Calculated properties

According to r2SCAN+rVV10, the neutral Se vacancy (V_{Se}) in Y3Bi2Se (space group P-3m1) (Se-rich) has a formation enthalpy of 4.8 eV. At the the study of a defect (r2SCAN+rVV10, against HSE06's band edges) level, H at an interstitial site (H_{i}) in ordered AlSe0.5S0.5 (space group R3m) shows a defect formation energy at mid-gap under the most favorable growth conditions of 0.86 eV. At the r2SCAN+rVV10 level, ordered In0.5Al0.5Sb (space group P-4m2) shows a mean atomic volume of 32 A^3/atom. According to HSE06+D3, AuIn11Si12Se36 (space group P1) has a calculated electronic band gap of 1.0 eV. According to HSE06, Li2PbGeS4 (space group I-42m) has a calculated minimum direct band gap of 3.09 eV and a calculated SOC-corrected band gap of 2.14 eV. In experiments on it, the band gap is 2.41 eV. At the r2SCAN level, the (210) CuMg4O5 surface (space group Pnnm) shows a surface energy σ of 1.2 J/m². At the r2SCAN level, La2Ru3Os (space group R-3m) shows a shear modulus of 33 GPa and a Young's modulus of 92 GPa. According to r2SCAN, V4N5 (space group I4/m) has a total magnetic moment per atom of 0.0 μB/atom. According to r2SCAN+U, Ni6Ga2O9 (space group P-31m) has a calculated electronic band gap of 3.3 eV. At the r2SCAN level, Hf3Ti3N5 (space group C2/m) shows a bulk modulus of 230 GPa. According to r2SCAN, ZrIr3B4 (space group P63/m) has a mass per unit volume of 13.43 g/cm³, an energy above the convex hull of competing phases of 4 meV per atom, an E_coh of 7.02 eV atom⁻¹ and a D(E_F) of 0.32 per eV per atom. At the RPBE level, the (112) Pt2ZnGa surface (space group I4/mmm) shows a DFT (RPBE) adsorption energy for H* of -0.17 eV.